crystal & space group & case & observed & theory & remark & result \\
\hline
β-diplatinum silicide(10$\bar{1}$0) surface & - & 22.5 Å film & Pt2Si (I4/mmm): work function 5.17 eV (photoemission in ultrahigh vacuum) & LDA & - & workfunction 5.21 eV \\
Fe$_2$AsPTe$_6$ & - & sheet & - & SCAN & - & largest local spin magnetic moment μ$_{spin}$ 1.726 μ_B \\
ordered BiTa$_{0.5}$Nb$_{0.5}$Se$_4$ & - & sheet & - & HSE06 & - & workfunction 5.58 eV \\
ordered W$_{0.5}$Mo$_{0.5}$Se$_{1.5}$Te$_{0.5}$ & P3m1, #156 & point defect $\mathrm{In_{W}}$, 1 in 4 & - & r2SCAN+D3(BJ) & - & substitutional energy 3.54 eV \\
CaHgGeSe$_3$ & P$\bar{6}$, #174 & point defect $\mathrm{Ga_{Ge}}$, 1 in 6 & - & optB88-vdW & doubtful: it includes the strain energy of another functional's geometry & substitutional energy -0.87 eV \\
SnO2 & P3221 & (0001) surface, 10.4 Å film & - & PBEsol+D3 & doubtful: it includes the strain energy of another functional's geometry & specific surface energy 0.69 J m-2 \\
ScCu3In2O6 & C2/m & (010) surface, 14.8 Å film & - & PBE & doubtful: it includes the strain energy of another functional's geometry & specific surface energy 0.85 J m-2 \\
Zn$_2$HfO$_4$ & Fd$\bar{3}$m, #227 & neutral point defect $\mathrm{V_{O}}$, 28-atom cell, from the pure elements & - & SevenNet-l3i5 (machine-learned potential) & - & formation energy 5.58 eV \\